formula	space group	system	method	remark	E_form [eV atom⁻¹]	experimental value
fluorite-type stannic oxide	Fm-3m	-	PBEsol	-	-1.56	SnO2 (tetragonal, P42/mnm): formation enthalpy = -580.7 kJ/mol, or -2.006 eV/atom (298 K)
trigonal TiLuSO6	P312	-	PBEsol	doubtful: it includes the strain energy of another functional's geometry	-2.25	-
monoclinic ZrGe3O8	P2/m	-	TPSS	doubtful: it includes the strain energy of another functional's geometry	-2.05	-
cubic zirconium monogermanide	Fm-3m	-	optB86b-vdW	-	-0.79	-
orthorhombic CoFe3	Imm2	-	revTPSS	doubtful: it includes the strain energy of another functional's geometry	0.17	-
trigonal AlGa2SbAs2	P3m1	-	r2SCAN+D3(BJ)	doubtful: it includes the strain energy of another functional's geometry	-0.34	-
orthorhombic GaInAsSb	Pmm2	-	PBEsol	doubtful: it includes the strain energy of another functional's geometry	-0.13	-
hexagonal trivanadium silicide	P6_3/mmc	-	PBEsol	-	-0.32	V3Si (Pm-3n): formation enthalpy = -36 kcal/mol (298 K)
LiLa4AgO8	Cmmm	-	r2SCAN	doubtful: it includes the strain energy of another functional's geometry	-2.81	-
hexagonal ZnMn2Rb3F9	P6_3/mmc	-	PBE+U	-	-2.94	-
Ge5SiN8	I-4	-	PET-MAD-S 1.6 (machine-learned potential)	-	-0.31	-
InGa7As8	P3m1	-	PW91	doubtful: it includes the strain energy of another functional's geometry	-0.29	-
HfMo2N3	Cm	-	PBEsol	-	-0.92	-
NbCu	R-3m	-	revPBE	doubtful: it includes the strain energy of another functional's geometry	0.24	-
TiSi2C3	P3m1	-	PBE	doubtful: it includes the strain energy of another functional's geometry	-0.13	-
GaP	P-6m2	-	SCAN	doubtful: it includes the strain energy of another functional's geometry	0.17	GaP (sphalerite, F-43m): formation enthalpy = -24.9 kcal/mol (298 K, from cell with black phosphorus, emf)
monoclinic CrW3Ta2C6	Cm	-	WC	doubtful: it includes the strain energy of another functional's geometry	-0.22	-
CrVO3F2	Cmcm	-	PBE+U	-	-2.57	-
rhombohedral Al2Fe4NbTa	R-3m	-	MACE-MPA-0 (machine-learned potential)	-	-0.40	-
Sn2SbBr	P-6m2	-	PBEsol	-	-0.28	-
hexagonal ZnSnSe2	P-6m2	-	rVV10	-	-0.38	-
LaMn4Sn2	I4/mcm	-	PBE	-	0.00	-
monoclinic CdNi3Ge4O8	Pm	-	PBEsol	not the ground state; doubtful: it includes the strain energy of another functional's geometry	-0.82	-
RbGaCuP2	P-4m2	-	LDA	-	-0.20	-
TaCoNiSi2	I-4m2	-	PET-OMat-S (machine-learned potential)	-	-0.49	-
Zr4VCr2N7	C2/m	-	PBEsol	-	-1.33	-
příbramite (CuSbSe2)	Pnma	-	r2SCAN	doubtful: it includes the strain energy of another functional's geometry	-0.25	formation enthalpy = -0.2552 eV/atom (powder, 298 K, EMF)
orthorhombic RuPbSe4	Cmmm	-	AM05	doubtful: it includes the strain energy of another functional's geometry	0.09	-
TiNb4CN4	C2/m	-	LDA	-	-1.63	-
cubic NbHfPb2O6	Fm-3m	-	r2SCAN	-	-2.50	-
HfSSe	-	isolated sheet	LDA	doubtful: it includes the strain energy of another functional's geometry	-1.46	-
PbSnSTe	Pmmn	-	PW91	doubtful: it includes the strain energy of another functional's geometry	-0.39	-